Computed values

Q: What does PBEsol give for YZn2Al2 (I4/mmm)?
A: The cell length a is 4.054 Å, the lattice constant c is 10.85 Å, the calculated density is 5.094 g cm⁻³ and the average nearest-neighbour interatomic distance is 2.579 Å.

Q: What does r2SCAN give for cubic CaSiO3 perovskite?
A: The cell length a is 3.571 Å, the calculated density is 4.236 g cm⁻³, the average nearest-neighbour interatomic distance is 1.933 Å and the average distance between Si and its 6 nearest neighbours is 1.785 Å.
Experiment gives it a density of 4.23 g/cm³ (perovskite, 298 K).

Task: estimate the r2SCAN result for W3MoSi8 (P4/mmm).
Answer: cell length a 3.210 Å, lattice constant c 15.61 Å, calculated density 9.004 g cm⁻³ and average nearest-neighbour interatomic distance 2.586 Å

Task: estimate the HSE06 result for Y3GaO6 (Cmc21).
Answer: cell length a 8.833 Å, b lattice parameter 11.09 Å, lattice constant c 5.393 Å, calculated density 5.438 g cm⁻³, average nearest-neighbour interatomic distance 2.027 Å and shortest center-to-vertex distance in the Ga coordination polyhedron 1.834 Å
When Y3GaO6 (Cmc21) is measured, a = 8.843, b = 11.098, c = 5.398 Å (powder, 295 K, X-ray diffraction, on the paper's own axes).

Q: What does r2SCAN give for Ag3TiF7 (Cm)?
A: The cell length a is 7.610 Å, the b lattice parameter is 7.376 Å, the lattice constant c is 6.113 Å, the calculated density is 5.632 g cm⁻³, the average nearest-neighbour interatomic distance is 2.051 Å and the conventional unit-cell parameter β is 119.9 °.

Task: estimate the r2SCAN result for V5Cr (Cmmm).
Answer: cell length a 4.095 Å, b lattice parameter 12.81 Å, lattice constant c 2.950 Å, calculated density 6.583 g cm⁻³, average nearest-neighbour interatomic distance 2.525 Å and average distance between Cr and its 8 nearest neighbours 2.525 Å

Q: What does r2SCAN give for MgLa2SiO6 (R-3)?
A: The cell length a is 5.399 Å, the lattice constant c is 13.14 Å, the calculated density is 6.399 g cm⁻³, the average nearest-neighbour interatomic distance is 1.961 Å and the average distance between La and its 12 nearest neighbours is 2.700 Å.

Q: What does r2SCAN give for In4Ga3P2As5 (R3m)?
A: The cell length a is 4.140 Å, the lattice constant c is 71.47 Å, the calculated density is 5.188 g cm⁻³ and the average nearest-neighbour interatomic distance is 2.503 Å.

Task: estimate the PBEsol result for In3Ga3AlAs7 (R3m).
Answer: cell length a 4.132 Å, lattice constant c 71.07 Å, calculated density 5.239 g cm⁻³ and average nearest-neighbour interatomic distance 2.496 Å

Task: estimate the r2SCAN result for Ta6VCr2Co3 (Immm) (remark: doubtful).
Answer: cell length a 4.356 Å, b lattice parameter 6.157 Å, lattice constant c 13.08 Å, calculated density 13.41 g cm⁻³ and average nearest-neighbour interatomic distance 2.656 Å

Q: What does r2SCAN give for tetragonal CaWO4?
A: The cell length a is 5.243 Å, the lattice constant c is 11.34 Å, the calculated density is 6.136 g cm⁻³, the average nearest-neighbour interatomic distance is 1.897 Å and the average distance between Ca and its 8 nearest neighbours is 2.453 Å.
Measurements on CaWO4 (I41/a) find a = 5.24, c = 11.38 Å (scheelite) and a density of 6.12 g/cm³ (scheelite, X-ray density).

Task: estimate the r2SCAN result for CsClF6 (R-3m) (+2% uniaxial strain parallel to [11-20]) (remark: doubtful: two programs disagree under PBEsol).
Answer: cell length a 5.721 Å and lattice constant c 15.06 Å

Task: estimate the r2SCAN result for Ti3Au (P4/mmm) (ε_biax = +1% in the (001) plane).
Answer: cell length a 2.991 Å, lattice constant c 7.636 Å, calculated density 8.280 g cm⁻³, average nearest-neighbour interatomic distance 2.848 Å, shortest center-to-vertex distance in the Au coordination polyhedron 2.852 Å and distance from Au to its farthest first-shell neighbor 2.991 Å

Q: What does r2SCAN give for ordered CdSe0.5Te0.5 (P3m1)?
A: The cell length a is 4.490 Å, the lattice constant c is 14.66 Å, the calculated density is 5.600 g cm⁻³ and the average nearest-neighbour interatomic distance is 2.718 Å.

Q: What does r2SCAN give for eta-AuSn4 (Ccce) (-0.8% uniaxial strain along [001])?
A: The cell length a is 6.504 Å, the b lattice parameter is 12.07 Å, the lattice constant c is 6.480 Å, the calculated density is 8.775 g cm⁻³, the average nearest-neighbour interatomic distance is 2.890 Å and the shortest center-to-vertex distance in the Au coordination polyhedron is 2.890 Å.
In experiments on AuSn4 (Ccce), a = 6.516 Å (298 K, Bond X-ray diffractometry, on the paper's own axes). In experiments on unstrained AuSn4 (η, PtSn4 type, Aea2), the density is 9.2 g/cm³.

Task: estimate the r2SCAN result for ordered Cs0.25Rb0.25Li0.5I (Imm2) (ε_biax = -1% in the (100) plane).
Answer: cell length a 4.750 Å, b lattice parameter 8.200 Å, lattice constant c 16.91 Å, calculated density 3.732 g cm⁻³, average nearest-neighbour interatomic distance 3.009 Å and shortest center-to-vertex distance in the Cs coordination polyhedron 3.791 Å

Q: What does r2SCAN give for alpha-PbO2-type SnO2 (Pbcn)?
A: The cell length a is 4.732 Å, the b lattice parameter is 5.744 Å, the lattice constant c is 5.238 Å, the calculated density is 7.031 g cm⁻³, the average nearest-neighbour interatomic distance is 2.035 Å and the shortest center-to-vertex distance in the Sn coordination polyhedron is 2.035 Å.
Measurements on it find a = 4.714, b = 5.727, c = 5.214 Å (powder, X-ray diffraction, on the paper's own axes). Measurements on SnO2 (P42/mnm) find a density of 6.95 g/cm³ (298 K).

Q: What does HSE06 give for AgCd2AlTe4 (I-42m) (-1.5% biaxial strain in the (001) plane)?
A: The cell length a is 6.380 Å, the lattice constant c is 12.85 Å, the calculated density is 5.526 g cm⁻³, the average nearest-neighbour interatomic distance is 2.699 Å, the shortest center-to-vertex distance in the Cd coordination polyhedron is 2.827 Å and the distance from Cd to its farthest first-shell neighbor is 2.827 Å.

Q: What does HSE06 give for KB3S5 (P1) (-1.2% uniaxial strain along [010])?
A: The cell length a is 5.463 Å, the b lattice parameter is 5.985 Å, the lattice constant c is 6.524 Å, the calculated density is 2.010 g cm⁻³, the average nearest-neighbour interatomic distance is 1.980 Å and the shortest center-to-vertex distance in the B coordination polyhedron is 1.763 Å.

Q: What does HSE06 give for ordered In0.25Al0.75As0.25Sb0.75 (Cm) (ε_biax = +2% in the (001) plane)?
A: The cell length a is 14.65 Å, the b lattice parameter is 4.426 Å, the lattice constant c is 7.434 Å, the calculated density is 4.462 g cm⁻³, the average nearest-neighbour interatomic distance is 2.621 Å and the shortest center-to-vertex distance in the In coordination polyhedron is 2.778 Å.

Task: estimate the r2SCAN+D3(BJ) result for HfVI6 (C2/m) (ε_biax = +1.5% in the (0001) plane).
Answer: cell length a 7.322 Å, b lattice parameter 12.68 Å, lattice constant c 6.694 Å, calculated density 5.294 g cm⁻³, average nearest-neighbour interatomic distance 2.831 Å and shortest center-to-vertex distance in the Hf coordination polyhedron 2.843 Å

Q: What does r2SCAN give for MgTiF6 (Fm-3m)?
A: The cell length a is 7.688 Å, the calculated density is 2.722 g cm⁻³ and the average nearest-neighbour interatomic distance is 1.881 Å.

Task: estimate the r2SCAN result for Be2CdZn2S5 (R3m).
Answer: cell length a 3.716 Å, lattice constant c 46.43 Å, calculated density 3.781 g cm⁻³, average nearest-neighbour interatomic distance 2.216 Å, shortest center-to-vertex distance in the Be coordination polyhedron 2.074 Å and distance from Be to its farthest first-shell neighbor 2.237 Å

Task: estimate the PBEsol result for Mg4Al (Immm).
Answer: cell length a 3.119 Å, b lattice parameter 4.337 Å, lattice constant c 15.60 Å, calculated density 1.955 g cm⁻³ and average nearest-neighbour interatomic distance 3.034 Å